Q: What does r2SCAN+D3(BJ) give for C6H10O6 in C2 (at 2 GPa)?
A: The cell volume per atom is 7.9 Å^3/atom.
Experiment gives C6H10O6 (C2) at ambient pressure a volume of 9.23 Å³/atom (296 K, diffraction).

Task: estimate the r2SCAN result for Sc2InAuSe4 in P2/m.
Answer: ⟨d⟩ from the Au site to its 6 NNs 3.054 angstrom